First-principles data

With DFT (PBE), we obtain for RuCrN2 (P3m1) a crystal density of 6.846 g/cm^3, an average nearest-neighbor distance ⟨d_NN⟩ of 1.897 Å, an a-axis lattice constant of 3.011 Å, a length of lattice vector c of 5.592 Å and a mean bond length between the Cr site and its 4 nearest neighbours of 1.857 Å.

Calculations on ScBi2S4I (P4/mmm) with r2SCAN meta-GGA yield a crystal density of 4.439 g/cm^3, an average nearest-neighbor distance ⟨d_NN⟩ of 2.776 Å, an a-axis lattice constant of 4.701 Å, a length of lattice vector c of 12.15 Å and a mean bond length between the Bi site and its 4 nearest neighbours of 2.698 Å.

Calculations on LuBi2O4Cl (P4/mmm) with DFT (PBEsol) yield a crystal density of 8.955 g/cm^3, an average nearest-neighbor distance ⟨d_NN⟩ of 2.371 Å, an a-axis lattice constant of 3.817 Å, a length of lattice vector c of 8.810 Å and a mean bond length between the Lu site and its 8 nearest neighbours of 2.330 Å. As measured, it has a = 3.823, c = 8.856 Å (diffraction).

Calculations on ZrTi7Si8 (Pmmm) with DFT (PBEsol) yield a crystal density of 4.631 g/cm^3, an average nearest-neighbor distance ⟨d_NN⟩ of 2.628 Å, an a-axis lattice constant of 3.652 Å, a lattice constant b of 7.626 Å, a length of lattice vector c of 8.381 Å and a mean bond length between the Zr site and its 12 nearest neighbours of 2.806 Å.

With r2SCAN meta-GGA, we obtain for KSrNbSbO6 (F-43m) a crystal density of 5.312 g/cm^3, an average nearest-neighbor distance ⟨d_NN⟩ of 2.179 Å, an a-axis lattice constant of 8.178 Å and a mean bond length between the Sb site and its 6 nearest neighbours of 2.103 Å.

Calculations on HfNbP2 (hafnium niobium phosphide) (P-3m1) (P-3m1 configuration, 10% heteroatomic pairs) with DFT (PBEsol) yield a crystal density of 8.294 g/cm^3 and an average nearest-neighbor distance ⟨d_NN⟩ of 2.522 Å.

Calculations on Si3Sb4 (P63/m) with DFT (PBE) yield a crystal density of 4.131 g/cm^3, an average nearest-neighbor distance ⟨d_NN⟩ of 2.646 Å, an a-axis lattice constant of 11.03 Å, a length of lattice vector c of 4.363 Å and a mean bond length between the Sb site and its 3 nearest neighbours of 2.662 Å.

With DFT (PBEsol), we obtain for pyrite platinum diphosphide a crystal density of 9.247 g/cm^3, an average nearest-neighbor distance ⟨d_NN⟩ of 2.254 Å, an a-axis lattice constant of 5.694 Å and a mean bond length between the P site and its 4 nearest neighbours of 2.338 Å. Measurements on PtP2 (Pa-3) find a density of 9.01 g/cm³ (298 K) and a = 5.68 Å (C2 (pyrite type)).

With r2SCAN meta-GGA, we obtain for Cd6Sb3As (R-3m) a crystal density of 6.258 g/cm^3, an average nearest-neighbor distance ⟨d_NN⟩ of 2.810 Å, an a-axis lattice constant of 9.277 Å, a length of lattice vector c of 11.91 Å and a mean bond length between the Cd site and its 8 nearest neighbours of 3.114 Å.

With DFT (PBEsol), we obtain for ruthenium monosilicide (P63/mmc) (starting from the NiAs-type structure) a crystal density of 7.653 g/cm^3, an average nearest-neighbor distance ⟨d_NN⟩ of 2.415 Å, an a-axis lattice constant of 3.307 Å, a length of lattice vector c of 5.919 Å and a shortest distance between ruthenium and a neighbouring atom of 2.415 Å. Experiment gives RuSi (cubic) a density of 8.3 g/cm³ (from unit cell size, the other of two cubic modifications, X-ray powder diffraction).

Calculations on cubic perovskite BaMoO3 (Pm-3m) with DFT (PBEsol) yield a crystal density of 7.224 g/cm^3, an average nearest-neighbor distance ⟨d_NN⟩ of 2.173 Å, an a-axis lattice constant of 4.014 Å and a mean bond length between the Ba site and its 12 nearest neighbours of 2.838 Å. In experiments on BaMoO3 (Pm-3m), the density is 7.08 g/cm³ (cubic perovskite, theoretical density) and a = 4.04 Å (cubic perovskite).

With r2SCAN meta-GGA, we obtain for Cr3NiAs4 (chromium nickel arsenide) (P-3m1) a crystal density of 6.503 g/cm^3, an average nearest-neighbor distance ⟨d_NN⟩ of 2.521 Å, an a-axis lattice constant of 3.661 Å, a length of lattice vector c of 11.31 Å and a mean bond length between the As site and its 6 nearest neighbours of 2.545 Å.

With DFT-LDA, we obtain for silver(I) nitrate (R-3c) a crystal density of 4.770 g/cm^3, an average nearest-neighbor distance ⟨d_NN⟩ of 1.472 Å, an a-axis lattice constant of 5.019 Å, a length of lattice vector c of 16.26 Å and a mean bond length between the Ag site and its 6 nearest neighbours of 2.349 Å. When AgNO3 (R-3c) is measured, a = 5.168, c = 16.903 Å (calcite type, 423 K). When AgNO3 (orthorhombic, Pbca) is measured, the density is 4.35 g/cm³.

Calculations on M-YTaO4 (C2/c) with DFT (PBEsol) yield a crystal density of 7.672 g/cm^3, an average nearest-neighbor distance ⟨d_NN⟩ of 1.965 Å, an a-axis lattice constant of 6.928 Å, a lattice constant b of 10.88 Å, a length of lattice vector c of 5.039 Å and a conventional-cell β of 130.5 °. Experimentally, YTaO4 (C2/c) has b = 10.931 Å (powder X-ray diffraction, on the paper's own axes). Experimentally, YTaO4 (phase not stated) has a density of 7.5 g/cm³ (Nb-activated phosphor).

With DFT (PBE), we obtain for Cs2CuInCl6 (cesium copper indium chloride) (Fm-3m) a crystal density of 3.930 g/cm^3, an average nearest-neighbor distance ⟨d_NN⟩ of 2.795 Å, an a-axis lattice constant of 10.35 Å and a mean bond length between the Cu site and its 6 nearest neighbours of 2.576 Å.

With DFT (PBEsol), we obtain for Ba2ZrSnO6 (P4/mmm) a crystal density of 6.735 g/cm^3, an average nearest-neighbor distance ⟨d_NN⟩ of 2.242 Å, an a-axis lattice constant of 5.857 Å, a length of lattice vector c of 4.172 Å and a mean bond length between the Sn site and its 6 nearest neighbours of 2.071 Å.

With DFT (PBEsol), we obtain for YInN2 (yttrium indium nitride) (P3m1) a crystal density of 7.176 g/cm^3, an average nearest-neighbor distance ⟨d_NN⟩ of 2.371 Å, an a-axis lattice constant of 3.394 Å, a length of lattice vector c of 16.12 Å and a mean bond length between the In site and its 6 nearest neighbours of 2.366 Å.

Calculations on Sn3S2Se (I4/mmm) with DFT (PBEsol) yield a crystal density of 5.643 g/cm^3, an average nearest-neighbor distance ⟨d_NN⟩ of 2.859 Å, an a-axis lattice constant of 4.106 Å, a length of lattice vector c of 17.43 Å and a mean bond length between the Sn site and its 6 nearest neighbours of 2.904 Å.

Calculations on InAlN2 (P3m1) with DFT (PBEsol) yield a crystal density of 5.459 g/cm^3, an average nearest-neighbor distance ⟨d_NN⟩ of 1.972 Å, an a-axis lattice constant of 3.315 Å, a length of lattice vector c of 10.85 Å and a mean bond length between the In site and its 4 nearest neighbours of 2.111 Å.

Calculations on ZrNbGe2 (Immm) with DFT (PBEsol) yield a crystal density of 7.809 g/cm^3, an average nearest-neighbor distance ⟨d_NN⟩ of 2.676 Å, an a-axis lattice constant of 3.772 Å, a lattice constant b of 4.859 Å, a length of lattice vector c of 7.644 Å and a mean bond length between the Nb site and its 10 nearest neighbours of 2.918 Å.

With DFT (PBEsol), we obtain for fcc lutetium a crystal density of 10.54 g/cm^3 and an a-axis lattice constant of 4.795 Å. In the lab, Lu (phase not stated) shows a density of 9840 kg/m³ (polycrystal, 100 K).

Calculations on VTaN2 (vanadium tantalum nitride) (P-3m1) with DFT (PBEsol) yield a crystal density of 11.21 g/cm^3, an average nearest-neighbor distance ⟨d_NN⟩ of 2.117 Å, an a-axis lattice constant of 2.830 Å, a length of lattice vector c of 5.552 Å and a mean bond length between the Ta site and its 6 nearest neighbours of 2.201 Å.

With r2SCAN meta-GGA, we obtain for α-zirconium a crystal density of 6.442 g/cm^3, an average nearest-neighbor distance ⟨d_NN⟩ of 3.186 Å, an a-axis lattice constant of 3.247 Å, a length of lattice vector c of 5.152 Å and a mean bond length between the Zr site and its 12 nearest neighbours of 3.216 Å. In experiments on it, the density is 6.5 g/cm³ (α) and a = 3.23, c = 5.13 Å (hexagonal).

With DFT-LDA, we obtain for the Co-Au-Sn compound CoAuSn8 (C222) a crystal density of 8.882 g/cm^3, an average nearest-neighbor distance ⟨d_NN⟩ of 2.661 Å, an a-axis lattice constant of 6.345 Å, a lattice constant b of 11.23 Å, a length of lattice vector c of 6.328 Å and a mean bond length between the Co site and its 8 nearest neighbours of 2.643 Å.